[rVV10] Y2InSbTe6 (Cm): average volume per atom = 34.7 Å³/atom
[HSE06] Ti6IrBi (Pm-3): E_f = -0.40 eV atom⁻¹
[PBEsol] HfNi2Si2 (I4/mmm): resistivity ρ at 300 K = 12.0 micro-ohm cm
[r2SCAN+D3(BJ)-ATM] InVO4 (I41/a): static dielectric constant = 19.7
[PBEsol] ordered Sn0.375Ge0.625 (Cm): E_f = 0.06 eV atom⁻¹
[PBEsol] Cd2TiSe2S2 (Fmm2): E_f = -0.74 eV atom⁻¹
[r2SCAN+SOC] Zr2NbAu (P4/mmm): average volume per atom = 19.9 Å³/atom
[r2SCAN+rVV10] Zn2SnSiSbP3 (P1): E_f = -0.21 eV atom⁻¹
[HSE06] CaVZnF6 (P312), +3.6% biaxial strain in (0001), no Poisson relaxation: net spin moment = 0.33 Bohr magnetons per atom
[WC] TlCu2InCl6 (R-3): calculated minimum direct energy gap = 1.228 eV
[PBEsol+DMFT] SrPd2GaP (I4mm): highest long-lived on-site d-electron moment in the paramagnetic (PM) phase = 0.015 Bohr magnetons, max. d-shell μ_inst = 0.692 Bohr magnetons, quasiparticle mass enhancement = 1.014
[WC] Ta2TiIr (Fm-3m): calculated band gap Eg = 0.00 eV
[rev-vdW-DF2] CaHgI2 (R-3m), +1.5% (11-20) biaxial strain: calculated minimum direct energy gap = 3.372 eV
[PET-OMat-S (machine-learned potential)] ordered W1.5Mo0.5Ru (Cmmm) (remark: without LO-TO splitting): maximum zone-center phonon frequency (no LO-TO splitting) = 243 1/cm
[HSE06] MgGeN2 (R-3m), -2% (10-10) biaxial strain: calculated band gap Eg = 3.88 eV; vs expt.: MgGeN2 (Pna21): band gap 4.28 eV (film, optical transmittance)
[MVS] ordered Mg0.75Zn0.25O (P4/nmm), -1.5% (001) biaxial strain: calculated minimum direct energy gap = 4.783 eV
[PBEsol] ZrWIr6 (P-6m2): DOS within ~0.2 eV of EF = 0.417 states/eV per atom, modulus of rigidity (Hill average) = 196.8 GPa, Hill-averaged Young's modulus = 494.6 GPa, elastic constant C11 = 609.6 GPa, elastic constant C12 = 204.1 GPa, elastic constant C13 = 186.6 GPa
[TM] ScInS2 (P63/mmc): E_f = -1.39 eV atom⁻¹
[PBEsol] CsAu2Cl2I (P21/m): E_f = -0.72 eV atom⁻¹
[HSE06] MgY2Ir2 (Immm), at 1.5 gigapascals: calculated band gap Eg = 0.00 eV
[r2SCAN] BaMgZnGa2 (I-4m2), -1% uniaxial strain along [110]: lowest zone-centre optic mode frequency (negative when imaginary) = 88.13 1/cm
[r2SCAN] RbLi2F3 (I4/mmm) (remark: doubtful): reciprocal of the direction-averaged inverse hole effective mass = 2.304 mₑ
[HSE06] KInO2 (P63/mmc): lowest zone-centre optic mode frequency (negative when imaginary) = 51.78 1/cm
[HSE06] VNi2Zn (P4/mmm), constrained to the VRu2Zn lattice: net spin moment = 0.83 Bohr magnetons per atom
[MACE-MPA-0 (machine-learned potential)] HfPtZn4 (P6/mmm) (remark: without LO-TO splitting): maximum zone-center phonon frequency (no LO-TO splitting) = 218 1/cm
[r2SCAN] Au2InGaO4 (Pnnm) (remark: doubtful: the gap is so narrow that the bands may be inverted): electron effective mass m* = 0.39 mₑ
[r2SCAN] AgAu2TeSe3I (Cm), -1.5% [001] uniaxial strain: cell parameter a = 9.994 angstrom, b = 8.494 angstrom, unit-cell edge length c = 5.549 angstrom, mass density = 7.074 g/cm^3, mean nearest-neighbor separation = 2.556 angstrom, distance from gold to the closest atom in its first coordination shell = 2.462 angstrom
[r2SCAN+SOC] Ta5Rh (P4/mmm): calculated band gap Eg = 0.00 eV
[WC] Rb2V2Br3Cl3 (Pm) (remark: not the ground state; doubtful: it includes the strain energy of another functional's geometry): E_f = -1.43 eV atom⁻¹
[HSE06] AgAl2O3Br (Cm): average volume per atom = 15.4 Å³/atom
[HSE12s] InSbSeTe2 (C2/m), on the lattice of BiSbSeTe2: calculated minimum direct energy gap = 0.399 eV
[HISS] BaPbTe2 (R-3m): calculated minimum direct energy gap = 2.413 eV